First-principles data

Q: What does r2SCAN give for α-CsSO2F [Pnma, orthorhombic]?
A: The magnetization M is 0.0 μB per atom.

Task: estimate the r2SCAN result for MgFeGa2 [Pnma, orthorhombic].
Answer: density ρ 5.77 g/cm³, signed distance to the hull of all other phases (positive above) 91 meV/atom, cohesive energy (E_coh) 3.07 eV/atom and density of states at the Fermi level 0.19 per eV per atom

Task: estimate the HSE06 result for CsAuSe3 [C2/c].
Answer: calculated band-gap energy 1.8 eV

In experiments on CrSbSe3 (Pnma), the band gap is 0.7 eV (polycrystal, resistivity against temperature).
Q: What does HSE06 give for CrSbSe3 [Pnma, orthorhombic]?
A: The calculated band-gap energy is 1.2 eV.

Task: estimate the PBE result for Ta2WOs5B2 [P4/mbm, tetragonal].
Answer: density ρ 18.57 g/cm³, signed distance to the hull of all other phases (positive above) 36 meV/atom, cohesive energy (E_coh) 8.24 eV/atom and density of states at the Fermi level 0.23 per eV per atom

Q: What does PBE give for RuSeS [P2_13, cubic]?
A: The ΔE_f is -0.5 eV/atom.

Task: estimate the r2SCAN+rVV10 result for Sr4Cu5O10 [P-1, triclinic].
Answer: magnetization M 0.0 μB per atom

Q: What does PBE give for Ce2TcSi3 [P6/mmm, hexagonal]?
A: The magnetization M is 0.0 μB per atom.

Q: What does r2SCAN give for Au2ReCl6 [Fm-3m, cubic]?
A: The volume is 23 Å3/atom.

Task: estimate the HSE06 result for NaLuO2 [C2/c].
Answer: calculated band-gap energy 5.7 eV

Task: estimate the r2SCAN+U result for KCr2F7 [Imma, orthorhombic].
Answer: maximum atomic magnetic moment μ_max 2.40 μB, μ_0M 0.00 T and FM stabilisation energy against the most favourable competing order -7 meV per magnetic atom

Q: What does r2SCAN give for LiAuF4 [C2/c, monoclinic]?
A: The calculated band-gap energy is 2.7 eV.

Task: estimate the r2SCAN result for TiPtAl [P-62m, hexagonal].
Answer: volume 16 Å3/atom

Task: estimate the PBE result for CsLaS2 [R-3m, rhombohedral].
Answer: ΔE_f -1.9 eV/atom

Q: What does r2SCAN give for LuIrIn5 [I4mm, tetragonal] (non-spin-polarized)?
A: The density ρ is 9.74 g/cm³, the cohesive energy (E_coh) is 3.68 eV/atom and the density of states at the Fermi level is 0.455 per eV per atom.

Task: estimate the r2SCAN+rVV10 result for Li3Ca2Mg [R-3m].
Answer: volume 28 Å3/atom

Q: What does r2SCAN+U give for CaLuFeO4 [P4/nmm, tetragonal]?
A: The density ρ is 6.58 g/cm³ and the signed distance to the hull of all other phases (positive above) is 133 meV/atom.

In the lab, OsP4 (h, triclinic, P-1) shows a band gap of 0.6 eV (powder, 450 to 500 K, thermal gap, twice the resistivity activation energy, resistivity vs temperature).
Task: estimate the HSE06 result for α-OsP4.
Answer: calculated minimum direct energy gap 1.72 eV

Q: What does PBE give for Hf3O4NCl [P-3m1, trigonal]?
A: The volume is 14 Å3/atom.

Task: estimate the r2SCAN result for Y3Al [Pm-3m, cubic].
Answer: magnetization M 0.4 μB per atom

Task: estimate the r2SCAN result for Ruddlesden-Popper Sr3Co2O7.
Answer: density ρ 5.67 g/cm³, cohesive energy (E_coh) 5.04 eV/atom and density of states at the Fermi level 0.39 per eV per atom

Task: estimate the HSEsol result for ordered ZrBr0.5Cl1.5 [Pnma, orthorhombic].
Answer: magnetization M 0.0 μB per atom

Q: What does r2SCAN give for ZrPd2Cd [Fm-3m, cubic]?
A: The volume is 18 Å3/atom.

Task: estimate the r2SCAN result for BaCa2 [P63/mmc].
Answer: volume 53 Å3/atom

Q: What does PBE give for Eu4H2O3 [P-3m1, trigonal]?
A: The ΔE_f is -2.0 eV/atom.

Task: estimate the r2SCAN result for Sc4GaAs [I422, tetragonal].
Answer: ΔE_f -0.7 eV/atom

Task: estimate the r2SCAN result for K4Na4O(O2)3 [P-6m2, hexagonal].
Answer: ΔE_f -1.2 eV/atom

Task: estimate the r2SCAN result for KNiVO4 [Pna2_1, orthorhombic].
Answer: volume 15 Å3/atom

Task: estimate the PBE result for BaOsPdAs2 [I4/mmm, tetragonal].
Answer: density ρ 8.75 g/cm³, signed distance to the hull of all other phases (positive above) 116 meV/atom, cohesive energy (E_coh) 4.54 eV/atom and density of states at the Fermi level 0.54 per eV per atom

Q: What does r2SCAN give for La3PtAu2As3 [P3m1, trigonal]?
A: The volume is 26 Å3/atom.

Task: estimate the HSE06 result for Ca2AsN3 [C2/m].
Answer: calculated minimum direct energy gap 1.62 eV

Task: estimate the PBEsol against the same mixture result for V2Ni3Si [R-3m, rhombohedral] (compare: mixture).
Answer: PBEsol energy relative to the mixture of competing phases 46 meV/atom